DFT results

1. AuPt (P4/mmm, No. 123), 1 + 1 superlattice: vdW-DF2 c-axis resistivity scaling figure of merit (ρ_0λ) 13.09 10⁻¹⁶ Ω m²
2. CdCl3Fr (Pm-3m, No. 221), +2.25% shear strain between [110] and [001]: PET-MAD-S 1.6+D3(BJ) (machine-learned potential) strain-induced change in total energy 0.785 meV per atom, τ_shear 0.370 GPa
3. AlN6Sc2Y3 (C2/m, No. 12): LDA (remark: doubtful: it includes the strain energy of another functional's geometry) formation energy from the elements -1.99 eV per atom
4. Rb4SeTe (R-3m, No. 166): PET-OMat-S (machine-learned potential) isotropic shear modulus μ (Hill approximation) 5.87 GPa, Young's modulus E in the Hill approximation 15.28 GPa, elastic stiffness coefficient c11 20.08 GPa, elastic stiffness coefficient c12 8.91 GPa, elastic stiffness coefficient c13 9.44 GPa, elastic stiffness coefficient c33 19.96 GPa
5. HgSn (Pm-3m, No. 221): PET-MAD-S 1.6 (machine-learned potential) average volume per atom 25.7 A^3/atom
6. GaInS3 (P63/mmc, No. 194): PBEsol elastic stiffness coefficient c44 37.12 GPa, ν_VRH 0.347, longitudinal wave velocity of the polycrystalline aggregate 5.107 km s⁻¹, transverse elastic wave velocity in the polycrystal 2.469 km s⁻¹, θ_D from elastic constants 299.9 K
7. CaP2Zn2 (P-3m1, No. 164), +3% uniaxial strain along [11-20]: PET-MAD-S 1.6 (machine-learned potential) orientation-averaged phonon thermal conductivity at room temperature 5.531 W/m-K, κ_ph(300 K) perpendicular to the c axis 6.099 W/m-K, c-axis component of the lattice thermal conductivity tensor at room temperature 4.395 W/m-K, average lattice thermal conductivity of the isotopically pure crystal at room temperature 5.717 W/m-K; vs experiment: unstrained CaP2Zn2 (P-3m1): thermal conductivity = 3.3 W/(m K) (295 K, experimental lattice thermal conductivity)
8. C2N2S2Zn (P21/c, No. 14): rVV10 softest optical mode frequency at q = 0 (negative if unstable) 24.55 cm-1
9. Mo3WO12 (P1), -1.5% biaxial strain in the (001) plane: r2SCAN lattice parameter a 5.066 angstrom, cell parameter along the b axis 5.197 angstrom, c-axis lattice parameter 7.866 angstrom, volumetric mass density 5.322 g cm⁻³, average distance from each atom to its closest neighbor 1.760 angstrom, strain component in the direction normal to (001) 0.980 %
10. Br4Co3F4Ni (Cm, No. 8): r2SCAN+rVV10 ω_max(Γ) of the simulation cell 390.0 cm-1, maximum local spin moment 2.609 μB, ΔH_mix relative to CoFBr (P21/m) and NiFBr (P21/m) 2.309 meV per atom
11. chalcopyrite BCuSe2: PBEsol static dielectric constant 10.8
12. AsBi3S3Te3 (Pm, No. 6): HSE06+D3(BJ) computed E_g 0.50 eV
13. ZnSe (zinc selenide), at 2 GPa: PBEsol (remark: without LO-TO splitting) maximum zone-center phonon frequency (no LO-TO splitting) 219 cm-1; vs experiment: ZnSe (zincblende, F-43m) at ambient pressure: highest zone-centre phonon = 207 cm⁻¹ (Raman scattering)
14. NiIr7 (Fm-3m): HSE06 mean density of states in a window of roughly ±0.2 eV centred on E_F 0.646 states/eV per atom, degree of spin polarisation around E_F -4.98 %, maximum local spin moment 1.310 μB
15. Co2IrNb (P4/mmm, No. 123), -0.8% biaxial strain in the (110) plane: HSE06 softest optical mode frequency at q = 0 (negative if unstable) 161.8 cm-1
16. Ca2SiO4 (dicalcium silicate) (P21/m, No. 11): LDA (remark: doubtful) softest optical mode frequency at q = 0 (negative if unstable) -119.9 cm-1
17. As3In4Sb (R3m, No. 160), -1.5% biaxial strain in the (0001) plane, other dimensions held: r2SCAN (remark: without LO-TO splitting) maximum zone-center phonon frequency (no LO-TO splitting) 226 cm-1
18. Al2CaLaSi2 (C2/m, No. 12): vdW-DF3-opt2 mean density of states in a window of roughly ±0.4 eV centred on E_F 0.458 states/eV per atom
19. HfZr2SnO8 (P-42m): MACE-MPA-0 (machine-learned potential) softest optical mode frequency at q = 0 (negative if unstable) 103.1 cm-1
20. AlZnZr2 (P4/mmm, No. 123): PBEsol (remark: without LO-TO splitting) maximum zone-center phonon frequency (no LO-TO splitting) 293 cm-1
21. Ag2CsKO4 (C2, No. 5), -3% biaxial strain in the (001) plane: r2SCAN+D3(BJ) static dielectric constant 6.6
22. AsLaRh (I41md, No. 109), -0.75% biaxial strain in the (001) plane: HSE06 average volume per atom 21.6 A^3/atom; vs experiment: unstrained AsLaRh (I41md): volume = 21.84 Å³/atom (diffraction)
23. B2BrI5 (Pm, No. 6), at 8 GPa: optB88-vdW computed E_g 1.57 eV
24. Ca2SSe2Sn (Imm2, No. 44), +2.25% biaxial strain in the (001) plane: r2SCAN longest Sn bond length in the first coordination shell 3.039 angstrom, strain component in the direction normal to (001) -1.425 %
25. C2NO3Y6 (C2/m, No. 12), at 6 GPa: PBEsol softest optical mode frequency at q = 0 (negative if unstable) 152.9 cm-1
26. Al2B2GaSb5 (Imm2, No. 44): HSE06 computed minimum direct band gap 0.639 eV
27. NbSnY (P4/nmm, No. 129): r2SCAN volumetric mass density 6.925 g cm⁻³, average distance from each atom to its closest neighbor 2.984 angstrom, lattice parameter a 4.219 angstrom, c-axis lattice parameter 8.095 angstrom, mean bond length between the Sn site and its 9 nearest neighbours 3.035 angstrom
28. HfNb5Pd2 (Immm): r2SCAN lattice parameter a 3.534 angstrom, cell parameter along the b axis 4.412 angstrom, c-axis lattice parameter 18.00 angstrom, volumetric mass density 10.12 g cm⁻³, average distance from each atom to its closest neighbor 2.772 angstrom, minimum distance from Pd to its nearest neighbors 2.738 angstrom
29. AsAuKRb (P21/m, No. 11): HSE06 (remark: doubtful) hole conductivity effective mass (directional harmonic mean) 1.697 m₀
30. HfN2OTi (I4mm, No. 107), -0.8% biaxial strain in the (110) plane: PET-OMAD-S (machine-learned potential) average volume per atom 15.3 A^3/atom
31. NbMoSeTe3 (P3m1), +1.5% biaxial strain in the (0001) plane: r2SCAN+rVV10 strain component in the direction normal to (0001) -0.771 %
32. AsLa2Te (P4/mmm, No. 123): PBEsol bulk modulus 68 GPa